DFT results

Crystal & Symmetry & Case & Functional & Result & expt. \\
\hline
InGaSeTe & Fmmm & biaxial ε$_{∥}$ = +1.5%, (001) plane & DFT (r2SCAN) & length of lattice vector a 6.684 Å; b lattice parameter 11.93 Å; cell length c 11.77 Å; crystal density 5.537 g/cm^3; average nearest-neighbor distance ⟨d$_{NN}$⟩ 2.721 Å; shortest Ga nearest-neighbour distance 2.442 Å & - \\
Os$_{2}$MgZn$_{4}$Ga & R$\bar{3}$m & - & DFT (r2SCAN) & mean density of states in a window of roughly ±0.2 eV centred on E$_{F}$ 0.379 states/eV per atom & - \\
SrSn$_{2}$Si$_{2}$ & P$\bar{3}$m1 & [0001] axis strained uniaxially by +0.75% & PET-OMAD-S (machine-learned potential) & cell volume per atom 25.7 A^3/atom & - \\
W$_{2}$O$_{3}$Se$_{3}$ & Cmm2 & - & PBE+D3(BJ) & cell volume per atom 25.4 A^3/atom & - \\
fcc Au & - & - & PET-OMat-S (machine-learned potential) & cell volume per atom 17.9 A^3/atom & volume = 16.88 Å³/atom (293 K, diffraction) \\
Sc$_{2}$In$_{2}$GaN$_{5}$ & Cm & under +3% shear between [100] and [010] & DFT (r2SCAN) & elastic strain energy 2.251 meV per atom; stress in shear 1.995 GPa & - \\
PbTiO$_{2}$Te & P4/mmm & - & DFT (PBE) & E$_{form}$ -1.25 eV/atom & - \\
NaLiS$_{2}$ & P$\bar{6}$m2 & - & PBEsol+D3(BJ) & cell volume per atom 17.9 A^3/atom & - \\